* Si(100)-(2×1)-H phase with all dimers doubly occupied as H–Si–Si–H, band of the bend of SiH bonded to three Si (10 modes per cell) at the reacting site before the step Si-H* + Ir(acac)3 → Si-Ir(acac)2* + Hacac, simulation cell of 1.2 nm²: r2SCAN+rVV10 harmonic wavenumber of the band's lowest mode 599 cm-1, harmonic wavenumber of the band's highest mode 634 cm-1
* fcc Al symmetric tilt Σ5 (210)/[001] GB with Si solute, one solute per 0.89 nm² of boundary area: DFT-PBEsol (remark: only its sign in r2SCAN was checked against measurements) Rice-Wang change in the work of separation per solute atom (negative if embrittling) (solute at its most stable site on either fracture surface) -0.13 eV
* non-crystalline MgSiO3, reaction Si-O + HCl → Si-Cl + H-O of one molecule with one Si-O bond, reaction at Si in 4-fold O coordination, cleaving a representative 1.62 Å bond to O that is linked to 1 Si and 2 Mg at 97° and 129° to the cleaved bond: PBE0-D3(BJ) on r2SCAN+rVV10 geometries (remark: a learned potential made the glass) computed gap of the cell at Γ (before the molecule comes) 6.43 eV
* RuTi [Pm-3m, cubic], Cl in an interstitial position (Cl_i), lowest-energy site, Cl coordinated by 2 Ru and 4 Ti: DFT-r2SCAN (remark: rough, from a coarse k-mesh) relaxation volume 21.6 Å³
* HfZrO4 [Pc, monoclinic], C–C defect pair (CO–CO), polar orthorhombic phase, Hf and Zr in alternate (001) planes, charge -1, spin 1/2, on the O site with 2 Hf and 2 Zr at a mean 2.19 Å and the O site with 2 Hf and 2 Zr at a mean 2.19 Å, about C1 symmetry, nucleus: Hf with 6 O at 2.04 to 2.42 Å and 1 C at 2.56 Å, 2.56 Å from the atom with the most spin: DFT-HSE06 (remark: hardly checked against measurements for such a metal; this charge is never the stable one; the orbital term is left out, and may be large; the isotropic part lacks core polarization) isotropic ¹⁷⁷Hf hyperfine coupling a 48.1 MHz, axial ¹⁷⁷Hf hyperfine coupling b (A∥ = a + 2b) 6.04 MHz
* a free-standing (001) film of 6 cation layers cut from antipolar orthorhombic (Pbca) HfO2, indexed on a 10.0 × 5.2 × 5.0 Å cell, bare, doped with 1 Al for Hf and 1 interstitial H per 52 Å² cell, dopants in the outermost cation layer: r2SCAN on r2SCAN+rVV10 geometries (remark: the same calculation in r2SCAN+rVV10 missed its lab check) segregation energy from the film's middle (negative if favorable) -2.132 eV per Al
* bixbyite In2O3 [Ia-3], Si on In's site next to Ti on In's site, charge +2, C1 symmetry, local vibrational mode: the 2nd highest of 5 found about its light atoms, mainly a stretch of O-Si: DFT-r2SCAN (remark: its lab check passed, but had no case like this) isotope shift of the harmonic wavenumber (³⁰Si in place of ²⁸Si at the defect's Si) -8.0 cm-1, isotope shift of the harmonic wavenumber (¹⁸O in place of ¹⁶O at an O 1.69 Å from the defect's Si) -19.7 cm-1
* hafnon (HfSiO4), N–vacancy defect pair (NO–VO), at the global minimum of its migration energy profile: DFT-PBEsol (remark: a rival form or path lies close; not checked against measurements) relaxation volume (charge -1, Fermi level at the valence band top) -0.9 Å³, relaxation volume (charge -1, Fermi level at the conduction band bottom) -4.5 Å³
* non-crystalline MgAl2O4, one He atom, energetically preferred site in one glass model, centered 2.47 Å from the nearest atom of the unperturbed network, closest approach He–Al at 2.49 Å: r2SCAN on r2SCAN+rVV10 geometries (remark: not checked against measurements; a learned potential made the glass) solution energy (from the free gas, negative if bound) 0.29 eV
* InF3(01-12), ligand transfer F* + AlCl(CH3)2 → CH3* + AlFCl(CH3), which hands CH3 to a top In atom (originally bonded to 6 F; already with 2 CH3 in place of as many F), cell area 1.17 nm²: rev-vdW-DF2//r2SCAN+rVV10 (remark: not checked against measurements) adsorption energy before reaction (negative if bound) -2.32 eV
* F-modified Ge(100) (6.3 F atoms/nm² added to the clean p(2×2) buckled-dimer surface), recoil ejection of F from the surface, primary knock-on atom F in the topmost position, 1 F–Ge bond to the slab, directed along the normal toward vacuum, 1.28 nm² cell, 0 K: RPBE on r2SCAN geometries (remark: the same calculation in r2SCAN missed its lab check on differences between elements' cohesive energies) frozen-atom removal energy (to take neutral F far away with every atom frozen) 4.46 eV
* cubic BN (F-43m) with Cd at 6.25% of the B positions and a dopant density of 5.3 × 10²¹ /cm³, neutral dopants in a periodic supercell, undoped r2SCAN lattice parameters, without SOC: DFT-r2SCAN (remark: not checked against measurements; its carriers are neither clearly free nor bound) shift of the conduction band edge on doping (aligned at the host's cores) 0.335 eV, spectral weight kept by the conduction band edge 85 %, share of the conduction band edge on Cd 13 %, spin splitting of the conduction band edge (minority minus majority) 0.026 eV
* Ru(0001)-(2×2)-O (hcp hollow, 1/4 ML), band of the rock of CH3 bonded to Ru (2 modes per cell) at the reacting site after the step Pt(MeCp)Me3 → Pt(MeCp)Me2* + Me*, simulation cell of 1.0 nm²: r2SCAN+rVV10 (remark: such values missed their lab check in r2SCAN+rVV10; the product may have lower forms) harmonic wavenumber of the band's lowest mode 676 cm-1, harmonic wavenumber of the band's highest mode 690 cm-1
* NbSi2 [P6_222, hexagonal], B_i migration: RPBE on rescaled r2SCAN geometries (remark: not checked against measurements) migration barrier for diffusion in three dimensions (without zero-point energy) 2.24 eV, migration barrier for diffusion in three dimensions (with zero-point energy from r2SCAN) 2.22 eV
* WSi2 [I4/mmm, tetragonal], nitrogen trapped by the tungsten vacancy, N coordinated by 4 Si: DFT-r2SCAN (remark: not checked against measurements) binding energy of interstitial N to the vacancy (positive if they attract, without zero-point energy) 2.67 eV, binding energy of interstitial N to the vacancy (positive if they attract, with zero-point energy) 2.69 eV
* BaF2 [Fm-3m], fluorite-type structure: DFT-PBEsol lattice constant a 6.139 Å [experimental value: a = 6.2 Å]
* Li_i in amorphous Ru46W28N26, geometry-optimized from the largest cavities, site average: PBEsol on r2SCAN geometries (remark: the same calculation in r2SCAN missed its lab check; a learned potential made the glass; the glass settled further at some sites; single hops understate the barrier to diffusion) barrier of the easiest single hop 1.23 eV, solution energy at the easiest hop's saddle (against bulk Li) 0.30 eV
* reduced-density amorphous SiO2, one NO molecule, energetically preferred site in one glass model, centered 3.11 Å from the nearest atom of the unperturbed network, closest approach N–O at 2.94 Å: rev-vdW-DF2 on r2SCAN+rVV10 geometries (remark: not checked against measurements; the glass is a bond-switching model; the search can miss sites where the gas takes an electron or reacts) solution energy (from the free gas, negative if bound) -0.27 eV
* paraguanajuatite (Bi2Se3), Cr substitutional on Bi (CrBi), Δμi = 0 for all elements, relative to the elemental phases: rev-vdW-DF2 with HSE06 band edges (remark: not checked against measurements) formation energy with Fermi level in mid gap 0.08 eV, most stable charge with Fermi level in mid gap 0.00 e
* C [Fd-3m, cubic], substitutional Au (AuC), charge -2, spin 1/2, about Cs symmetry, nucleus: C with 3 C at 1.48 to 1.49 Å and 1 Au at 1.92 Å, with the most spin: r2SCAN on HSE06 geometries net spin on the atom (in its Voronoi cell) 0.316 electrons
* uncharged 180° domain wall in an NbOI2-type monolayer of NbOFCl (Cl and F on alternate bridges, with the metals paired across Cl), started within a pair of chains, two walls per 4 cells: DFT-PBEsol (remark: not checked against measurements; the wall may be at a saddle, and functionals differ widely) wall energy (negative if stripes are preferred) -1.34 meV/Å, wall width (from the steepest gradient between rows) 2.8 Å, peak polar displacement between the walls as a share of the uniform layer's 1.03
* acid dissociation [Sn(C2HO4)(H2O)3]⁺(aq) ⇌ [Sn(C2O4)(H2O)2](aq) + H2O + H⁺(aq), ligand, in any protonation state: oxalate: ωB97M-V/SMD//B3LYP-D4 with 12 explicit outer waters (remark: this method missed its lab check; the method's mean absolute error on like measurements is 1.6 log units) pKa at 25 °C -1.0, standard Gibbs energy of reaction at 25 °C -5.8 kJ/mol
* the reactant complex of the gas-phase reaction Mo(MeCp)(CO)(NO) + Si(CH3)(OSiH3)3 → Mo(Si(OSiH3)3)(MeCp)(CH3)(CO)(NO), singlet; second reactant: a molecular model of a methyl; surface modeled: a low-k organosilicate: ωB97X-D3(BJ) Si-C distance (bond that the reaction breaks) 1.84 Å, Si-C Mayer bond order (bond that the reaction breaks) 1.24, Mo-Si distance (bond that the reaction forms) 4.37 Å, Mo-Si Mayer bond order (bond that the reaction forms) 0.00, Mo-C distance (bond that the reaction forms) 6.03 Å, Mo-C Mayer bond order (bond that the reaction forms) 0.00
* intermediate in the aqueous cleavage of the Sn-N bond of Sn(OH)3-NHSn(OH)3 (a cluster model of the oxidised surface of a nitride of Sn) by H2O2 (keeping its O-O bond), 3 further explicit waters, etchant at 1 mol/L, a path on which the metal first binds the new group; at this point: with the bond whole and a new group other than water on the metal: ωB97M-V/SMD//B3LYP-D4 Sn-N Wiberg bond order (bond to the leaving group) 0.48
* hydroxylated (-111) surface of monoclinic HfO2 with 2.3 terminal and 2.3 bridging OH groups per nm², C atom (bonded to H and 2 C) of intact adsorbed 2,2,6,6-tetramethyl-3,5-heptanedione (enol), at a coverage of 0.57/nm²: PBEsol ΔSCF on r2SCAN+rVV10 geometries (remark: its lab check passed, but had no case like this; at best metastable, as a reacted form is lower) core-level C 1s binding energy (from the vacuum level of the adsorbate-free surface, calibrated to one measured line) 289.98 eV
* ZnO(10-10) (wurtzite), fluorinated, 11.9 F per square nanometre, surface Zn atom (bonded to 2 F and O, and to Cl of the adsorbate; 1.4 Å below the adsorbate-free surface's top heavy atom) beside intact adsorbed HfCl4, at a coverage of 0.75/nm²: r2SCAN ΔSCF on r2SCAN+rVV10 geometries (remark: its lab check passed, but had no case like this; the surface is metastable, as it has a lower form; its calibration, in a metal, may not carry over; at best metastable, as a reacted form is lower; a bond of the surface opens) core-level Zn 2p3/2 binding energy (from the vacuum level of the adsorbate-free surface, calibrated to one measured line) 1029.13 eV
* C2H5 adsorbed on Mo(110) with a precoverage of 1.8 CH2CHCHCH2 nm⁻², A = 1.12 nm²: rev-vdW-DF2 (remark: the layer has a lower arrangement that the search missed) net Bader charge on the adsorbate -0.53 e, work function change on adsorption -0.35 eV, highest harmonic wavenumber of the adsorbate 3015 cm-1
* diffusion of the pair of substitutional Sb and a vacancy on Si sites along the Σ3 (111)[1-10] symmetric tilt grain boundary in fluorite NiSi2: DFT-r2SCAN (remark: not checked against measurements) segregation energy from the same defect in bulk NiSi2 (negative if bound) -0.10 eV
* amorphous In-Ga-Zn oxide (In:Ga:Zn = 2:1:2), Zn atom (neighbours O at 1.93, 1.96 and 2.05 Å; H at 1.64 Å; nearest metal In at 2.91 Å; 1.64 Å from the defect) at an O vacancy holding two H (charge 0; as two H on metals; the missing O was bonded to 3 In and 1 Zn; nearest metals In at 2.0 Å, Zn at 2.1 Å, In at 2.2 Å, In at 2.3 Å and Zn at 3.6 Å): r2SCAN ΔSCF (remark: not checked against measurements; a learned potential made the glass) core-level Zn 2p binding-energy shift (relative to its element's mean in the defect-free film) 0.28 eV
* NbAl3 [I4/mmm, tetragonal], D0₂₂, ideal tension in [111], relaxed transverse and shear stresses: DFT-r2SCAN stiffness of the softest long-wavelength acoustic wave (at 10% tensile strain) 43.6 GPa, stiffness of the softest long-wavelength acoustic wave (at 12.5% tensile strain) 33.8 GPa
* Ga3AlP4 [P-43m, cubic], Mn substitutional on Al (MnAl), ordered alloy: r2SCAN with HSE06 band edges (remark: this method missed its lab check on levels) zero phonon line (electron capture at charge 0) 1.59 eV, relaxation energy (electron capture at charge 0) 0.23 eV, mean phonon energy (electron capture at charge 0) 31 meV, lower bound on the Huang Rhys factor (electron capture at charge 0) 7.2, classical barrier to nonradiative capture (electron capture at charge 0) 2.06 eV, emission width at 300 K (electron capture at charge 0) 0.27 eV
* gas-phase dissociation CrO2(NEtMe)2⁺ → CrO(NEtMe)2⁺ + O: ωB97M-V//ωB97X-D3(BJ) (remark: not checked against measurements; the double hybrid and the other functionals disagree; spin-contaminated) dissociation energy at 0 K 4.28 eV